Simulation summary

[MACE-MPA-0+D3(BJ) (machine-learned potential)] fluorite-type strontium chloride [Fm3̄m, #225], +2.25% shear strain between [110] and [001]: E(ε) − E(0) = 0.444 meV/atom, σ_shear = 0.226 GPa
[DFT (PBE)] GeMg2Se3 [P-3m1]: enthalpy of formation = -0.9 eV per atom
[GW (G₀W₀@PBE)] trigonal Mo₂SSe₂Te [P3m1, #156], -0.8% biaxial strain in the (0001) plane: calculated E_gap = 0.9 eV
[optB88-vdW] monoclinic CoNi₃Si₄ [Pm, #6], -1.5% biaxial strain in the (010) plane: calculated E_gap = 0.0 eV
[rev-vdW-DF2] CsCl-type IrAl: bulk modulus = 239 GPa
[DFT (PBEsol)] NaTlSb2Te4 [C2/m]: V/N = 32 A^3/atom
[DFT (PBE)] LuTaO4 [C2]: V/N = 13 A^3/atom; vs expt.: LuTaO4 (P2/c): volume = 11.92 Å³/atom (diffraction)
[PBE+D3(BJ)] rhombohedral MgCd₂Zn₂S₅ [R3m, #160]: V/N = 22 A^3/atom
[PBE+D3(BJ)] trigonal Se (selenium) [P3₁21, #152], -2.4% biaxial strain in the (0001) plane: E(ε) − E(0) = 3.241 meV/atom, average in-plane stress (tensile positive) = -0.883 GPa
[DFT (LDA)] In4Ga2P3As3 [Cm], -3% biaxial strain in the (001) plane: calculated minimum direct energy gap = 0.199 eV
[r2SCAN+D3(BJ)] hexagonal InNbSe₂Te₂ [P6̄m2, #187]: a = 3.746 Å, unit-cell parameter c = 12.63 Å, density = 6.718 g/cc, mean NN distance = 2.777 Å
[DFT (PBE)] monoclinic Mg₁₀Al₃Tl [Cm, #8]: density = 2.845 g/cc, mean NN distance = 2.900 Å, a = 15.54 Å, b = 6.120 Å, unit-cell parameter c = 7.270 Å, conventional-cell β = 116.9 degrees